Computed values

Compound; Space group; Case; Theory; Remark; Result; lab value
Ge1 In2 Lu1; P4/mmm, tetragonal; -; PET-MAD-S 1.6 (machine-learned potential); -; "elastic constant C44 24.33 GPa; Poisson's ratio (Hill average) 0.313; longitudinal speed of sound in a polycrystal 3.438 km/s; transverse speed of sound in a polycrystal 1.795 km/s; elastic Debye temperature 213.7 K"; -
Cd1 Te2 Zn1; I4/mcm, tetragonal; -; DFT (PBE); -; density of states within about 0.2 eV of the Fermi level 0.578 states/eV per atom; -
C1 Hf1 Li4 O6; C2, monoclinic; at 16 GPa; r2SCAN meta-GGA; -; volume 9 Å³ per atom; -
tantalum(V) oxide; Cmmm, orthorhombic; -; DFT (PBE); -; hole mass (harmonic mean over directions) 2.232 m_e; -
manganese diboride; P6/mmm, hexagonal; -; vdW-DF-cx; not the ground state; "density of states within about 0.2 eV of the Fermi level 0.322 states/eV per atom; mean Fermi velocity 4.766 10⁵ m/s; spin polarisation near the Fermi level -0.82 %; largest spin moment on one atom 1.733 μB"; ordered moment 2.6 μB (for Mn, 77 K)
cubic dititanium carbide; -; -; DFT (PBE); -; formation energy -0.7 eV per atom; -
zinc-blende CdTe; F-43m; -1% uniaxial strain along [111]; DFT (PBE); -; "energy relative to the unstrained cell 0.521 meV/atom; uniaxial stress, positive in tension -0.450 GPa"; -
AuF2; Pbca; -; rVV10; -; "density 8.239 g/cm³; mean distance to the nearest neighbour 2.128 Å; lattice constant a 5.251 Å; lattice constant b 6.004 Å; lattice constant c 6.008 Å; mean distance from the Au site to its 4 nearest neighbours 2.129 Å"; -
stishovite (SiO2); P42/mnm; -; DFT-LDA; -; computed smallest direct gap 5.040 eV; optical gap 8.75 eV (single crystal, 290 K, optical absorption threshold)
Cu2 F5 Li1; Cmcm, orthorhombic; +1.2% uniaxial strain along [001]; MACE-MPA-0 (machine-learned potential); -; volume 13 Å³ per atom; -
Hf2 Mo1 Si4 Ti1; Pm, monoclinic; +2% biaxial strain in the (001) plane; DFT (PBE); -; volume 16 Å³ per atom; -
InGa2P3; Cm; +2.25% uniaxial strain along [100]; DFT (PBEsol); -; "longest distance from Ga to its first shell of neighbours 2.422 Å; mean transverse strain -0.562 %"; -
Ge2 Hf1 Si2 Ti3; Pm, monoclinic; -; r2SCAN meta-GGA; -; volume 16 Å³ per atom; -
Cd4 Mg2 S3 Se3; P3m1, trigonal; -; PBEsol+U; -; electron effective mass 0.13 electron masses; -
Ge1 S2 Sb2 Te2; -; two-dimensional (2D) nanosheet; DFT (PBE); -; computed smallest direct gap 0.380 eV; -
Mo3 Ti1; Cmmm, orthorhombic; on the lattice of WMo3; r2SCAN meta-GGA; -; "density of states within about 0.2 eV of the Fermi level 0.829 states/eV per atom; mean Fermi velocity 4.630 10⁵ m/s"; -
lutetium trifluoride; P-3m1, trigonal; -; PET-MAD-S 1.6 (machine-learned potential); -; volume 14 Å³ per atom; -
YSc2AlN4; P2/m; -1.5% uniaxial strain along [010]; DFT (PBE); -; computed smallest direct gap 0.238 eV; -
Au1 Fe3 Ni8; Pmmm, orthorhombic; -; EAM (force field); without LO-TO splitting; highest zone-center phonon 298 cm⁻¹; -
In1 O3 Sc1; C2/m, monoclinic; -; DFT (PBEsol); -; electron effective mass 0.40 electron masses; -
Co1 Ni3 Sn4; P2/m, monoclinic; -; MACE-MPA-0 (machine-learned potential); -; volume 18 Å³ per atom; -
Fe2 Ga1 P1; P21, monoclinic; +4.5% biaxial strain in the (001) plane; DFT (PBE); -; magnetic moment 0.5 μB per atom; -
PbFCl-type bismuthyl bromide; -; +2.4% biaxial strain in the (001) plane, other dimensions held; PBE+D3(BJ); -; "hole mass (harmonic mean over directions) 1.280 m_e; energy relative to the unstrained cell 11.74 meV/atom; mean in-plane stress, positive in tension 3.714 GPa"; -
Ta2NbVO10; Pm; -; DFT (PBEsol); -; electron effective mass 1.94 electron masses; -
strontium nickel tungstate; Fm-3m, cubic; on the lattice of Ba2NiWO6; PBE0; -; computed band gap 5.0 eV; unstrained Sr2NiWO6 (I4/m): band gap 3.3 eV (powder, UV-vis diffuse reflectance)
niobium disulphide; -; two-dimensional (2D) nanosheet; DFT (PBE); -; work function 6.1 eV; -
Ge2 Sb1 Sc1 Se5; P3m1, trigonal; -1.5% uniaxial strain along [1-100]; rev-vdW-DF2; -; "lattice constant a 3.920 Å; lattice constant c 16.05 Å; density 5.444 g/cm³; mean distance to the nearest neighbour 2.725 Å; shortest distance from Ge to its first shell of neighbours 2.726 Å; longest distance from Ge to its first shell of neighbours 2.898 Å"; -
Co1 Mn1 Ni1; P3m1, trigonal; +1.5% biaxial strain in the (0001) plane; r2SCAN meta-GGA; doubtful; magnetic moment 1.8 μB per atom; -
Al1 Cd4 Sr5; P4/mmm, tetragonal; -; SevenNet-l3i5 (machine-learned potential); -; volume 33 Å³ per atom; -
Hf1 Si4 Ta5 Zr2; Cmm2, orthorhombic; -; revTPSS; doubtful: it includes the strain energy of another functional's geometry; formation energy -0.7 eV per atom; -
magnesium metagermanate; I4/mcm, tetragonal; at 5 GPa; DFT (PBE); -; "lattice constant a 5.130 Å; lattice constant c 7.345 Å; density 4.980 g/cm³; mean distance to the nearest neighbour 1.939 Å; shortest distance from Mg to its first shell of neighbours 2.217 Å; longest distance from Mg to its first shell of neighbours 2.217 Å"; MgGeO3 (ilmenite, R-3) at ambient pressure: density 4.97 g/cm³
Cd2 Mn1 O4; Fmmm, orthorhombic; -; HSE06 hybrid DFT; -; largest spin moment on one atom 2.849 μB; -